Simulation summary

CaPdCoAs2 (P-4m2) | optB88-vdW | magnetic moment: 0.0 μB/atom
Bi2Sb4Se6Te3, 2D sheet, under an in-plane biaxial strain of -2.4% | PBE+D3(BJ) | electron effective mass: 0.10 m_e
SrAl2PbO6 (P4/mmm), at p = 3 GPa | PBEsol | volume: 11 Å³/atom
La2Ag4PbGa (R-3m) | LDA | volume: 22 Å³/atom
WCuAl10 (R-3) | PBEsol | density of states within about 0.4 eV of the Fermi level: 0.485 states/eV per atom
CoNiSi4 (R-3m), (0001) in-plane biaxial strain of +1% | PBEsol (remark: doubtful) | mean in-plane stress, positive in tension: 3.513 GPa
P2Se3 (diphosphorus triselenide) (Pnma) | PBE+D3(BJ) | volume: 22 Å³/atom
Pt2Ni2SiGe3 (Pm), +3% biaxial strain in the (001) plane | WC | density of states within about 0.2 eV of the Fermi level: 0.305 states/eV per atom
Al2AsP (P3m1), P3m1 order with 33% unlike pairs | r²SCAN | calculated band gap: 1.6 eV
Cu2SiP2Cl2 (Fmm2) | PBE | formation energy: -0.2 eV/atom
TiMn2As (I41/amd) | PBE | formation energy: -0.5 eV/atom
PtS (platinum(II) sulfide) (P63/mmc) | TPSS (remark: doubtful) | mean Fermi velocity: 4.177 10⁵ m/s
ordered Ni3Ga0.5Al0.5 (P4/mmm), (001) in-plane biaxial strain of +3% | PET-OMat-S (machine-learned potential) | volume: 12 Å³/atom
ZrWO5 (Pm) | PBEsol | hole mass (harmonic mean over directions): 1.970 m_e
r-BN (R3m) | GFN1-xTB (tight binding) | shear modulus (Hill average): 78.85 GPa | Young's modulus (Hill average): 195.7 GPa | elastic constant C11: 838.8 GPa | elastic constant C12: 238.8 GPa | elastic constant C13: 1.22 GPa [measured: BN (cubic (c-BN), F-43m): shear modulus = 405 GPa; BN (hexagonal, P63/mmc): Young's modulus = 84 GPa (ceramic)]
CuPt-ordered InGaSb2 (R3m) | WC (remark: doubtful) | density of states within about 0.2 eV of the Fermi level: 0.022 states/eV per atom
wurtzite zinc selenide, (0001) in-plane biaxial strain of -1% | Stillinger-Weber (force field) | volume: 23 Å³/atom [measured: unstrained ZnSe (P63mc): volume = 22.39 Å³/atom (diffraction)]
SiGeP2O (P21) | PBEsol | calculated smallest direct gap: 1.148 eV
Fe3Co3Mg2C2 (P4mm), +1% axial strain in the [110] direction | LDA | magnetic moment: 0.5 μB/atom
cubic perovskite cesium tin chloride | RPBE | volume: 38 Å³/atom [measured: volume = 33.35 Å³/atom (diffraction)]
zinc-blende ZnS (F-43m), -1.2% biaxial strain in the (001) plane | PBEsol | energy relative to the unstrained cell: 1.821 meV/atom | mean in-plane stress, positive in tension: -1.163 GPa
Ba4La2Co6O13 (Fmmm) | PBE+U | volume: 15 Å³/atom
Cr2S3 (R-3), on the lattice of Cr2Se3 | r²SCAN | magnetic moment: 0.0 μB/atom
ordered Sn0.25Ge0.25Si0.5O2 (Pmmm), +1.5% [010] uniaxial strain, lateral dimensions fixed | rigid-ion Morse (force field) | energy relative to the unstrained cell: 3.027 meV/atom | uniaxial stress, positive in tension: 6.666 GPa